Computed values

[PBEsol] MAX-phase Ti2GeC: longitudinal speed of sound = 7.49 km/s, transverse speed of sound = 4.48 km/s, Debye temperature = 627 K; vs expt.: Debye temperature = 625 K (211 MAX phase, calorimetric)
[LAK] NaI (Fm-3m): longitudinal speed of sound = 3.05 km/s, transverse speed of sound = 1.74 km/s, Debye temperature = 177 K; vs expt.: longitudinal speed of sound = 2.72 km/s (298 K), transverse speed of sound = 1.518 km/s (NaCl structure, polycrystal, derived from elastic constants and density, VRH average), Debye temperature = 164 K (calorimetric, near 0 K, from T^3 law)
[RPBE] Mn2SiO4 (Pnma): longitudinal speed of sound = 4.81 km/s, transverse speed of sound = 2.77 km/s, Debye temperature = 383 K; vs expt.: longitudinal speed of sound = 6.988 km/s (olivine, single crystal, 298 K, Hill average of single-crystal constants, resonance), transverse speed of sound = 3.636 km/s (olivine, single crystal, 298 K, Hill average of single-crystal constants, resonance), Debye temperature = 535 K (300 K, from elastic constants, derived from measured elastic moduli at T)
[PBE] rubidium-intercalated graphite (RbC8): longitudinal speed of sound = 8.59 km/s, transverse speed of sound = 5.20 km/s, Debye temperature = 299 K; vs expt.: Debye temperature = 361.9 K (calorimetric, low-temperature calorimetry)
[BLYP] boron carbide (Cm): longitudinal speed of sound = 14.2 km/s, transverse speed of sound = 9.06 km/s, Debye temperature = 1518 K; vs expt.: B4C (R-3m): transverse speed of sound = 8.65 km/s (ceramic, hot pressed, 99.5% dense, ultrasonic); B4C (phase not stated): longitudinal speed of sound = 14.04 km/s (ceramic, density 2.516 g/cm3); B4C (rhombohedral, R-3m): Debye temperature = 1300 K
[BLYP] C15 Bi2Rb: longitudinal speed of sound = 2.16 km/s, transverse speed of sound = 0.983 km/s, Debye temperature = 95.5 K; vs expt.: Debye temperature = 127 K (single crystal, calorimetric, low-temperature specific heat)
[revPBE] scheelite calcium tungstate: longitudinal speed of sound = 4.22 km/s, transverse speed of sound = 2.24 km/s, Debye temperature = 308 K; vs expt.: longitudinal speed of sound = 4.553 km/s (tetragonal, 295 K, Hill average of measured adiabatic single-crystal elastic constants), transverse speed of sound = 2.472 km/s (tetragonal, 293 K, Hill average of single-crystal elastic constants), Debye temperature = 349.1 K (tetragonal, 293 K, from elastic constants, Hill average of single-crystal elastic constants)
[LDA] C16 NiZr2 (I4/mcm): longitudinal speed of sound = 4.73 km/s, transverse speed of sound = 1.84 km/s, Debye temperature = 237 K; vs expt.: longitudinal speed of sound = 4.3 km/s (tetragonal CuAl2-type, 300 K, ultrasonic sound velocity), transverse speed of sound = 1.801 km/s (tetragonal CuAl2-type, 300 K, ultrasonic sound velocity), Debye temperature = 216 K (CuAl2 type)
[r2SCAN+D4] CdO (Fm-3m): longitudinal speed of sound = 5.22 km/s, transverse speed of sound = 2.57 km/s, Debye temperature = 366 K; vs expt.: Debye temperature = 415 K (cubic)
[AM05] tetragonal γ-lithium aluminate: longitudinal speed of sound = 7.88 km/s, transverse speed of sound = 4.44 km/s, Debye temperature = 667 K; vs expt.: LiAlO2 (phase not stated): Debye temperature = 676 K (calorimetric, low-temperature heat capacity)
[vdW-DF2] marcasite-type iron diselenide: longitudinal speed of sound = 5.32 km/s, transverse speed of sound = 3.30 km/s, Debye temperature = 407 K; vs expt.: Debye temperature = 366 K (calorimetric, low-temperature limit)
[SCAN] rocksalt yttrium monosulfide (Fm-3m): longitudinal speed of sound = 5.87 km/s, transverse speed of sound = 3.15 km/s, Debye temperature = 358 K; vs expt.: longitudinal speed of sound = 5.794 km/s (single crystal, isotropic average of ultrasonic single-crystal elastic constants), transverse speed of sound = 3181 m/s, or 3.181 km/s (NaCl type, polycrystal), Debye temperature = 358 K (single crystal, calorimetric, low-temperature specific heat)